DFT results

formula & symmetry & system & functional & remark & computed smallest direct gap [eV] & experiment \\
\hline
InAlO3 & Imma & - & r2SCAN+rVV10 & - & 2.593 & - \\
tetragonal TiPbO$_3$ & P4mm & - & B3LYP & - & 3.806 & - \\
CuSbI$_4$ & P2/m & - & vdW-DF2 & - & 0.536 & - \\
BN & P$\bar{6}$m2 & - & vdW-DF-cx & - & 4.383 & BN (hexagonal (layered), P63/mmc): smallest direct gap 6.42 eV (film, 300 K, photocurrent excitation spectroscopy) \\
alpha-Si$_3$N$_4$ & - & +1.8% shear strain between [0001] and [1-100] & PBE0@PBE & - & 6.838 & unstrained Si3N4 (P31c): optical gap 5.6 eV (powder, diffuse reflectance edge) \\
wurtzite MgO & - & - & GW (G0W0@PBEsol) & - & 5.694 & MgO (Fm-3m): band gap 7.8 eV (direct) \\
ordered Zr$_{0.5}$Ti$_{0.5}$SSe & - & nanosheet, +1% uniaxial strain along a shortest lattice vector & DFT-PBE & doubtful: the gap is so narrow that the bands may be crossed or inverted & 0.181 & - \\
ordered Ge$_{0.1}$Si$_{0.9}$ & R3m & +3% biaxial strain in the (0001) plane, other dimensions held & DFT (LDA) & - & 0.769 & - \\
GeBi$_2$Sb$_2$S$_7$ & P$\bar{3}$m1 & - & r2SCAN+rVV10 & - & 0.595 & - \\
SbInNi$_2$O$_6$ & R3 & +1% biaxial strain in the (0001) plane & DFT-PBE & - & 0.259 & - \\
HfKAsCl$_2$ & P$\bar{6}$m2 & - & GW (G0W0@PBE) & - & 2.004 & - \\
ordered Sn$_{0.25}$Si$_{0.75}$C & P$\bar{4}$3m & +1.6% uniaxial strain along [111] & GW (G0W0@PBE) & - & 2.406 & - \\
Ti$_3$SnO$_8$ & P3m1 & - & DFT-PBE & - & 3.465 & - \\
cubic perovskite ZnRbF$_3$ & - & +0.75% shear strain between [110] and [001] & HSE06@PBE & - & 7.456 & - \\
ZrHf$_2$SiO$_8$ & I$\bar{4}$m2 & - & RPBE & - & 4.375 & - \\
SnSi4C5 & R3m & +1% biaxial strain in the (10-10) plane & DFT-PBE & - & 2.030 & - \\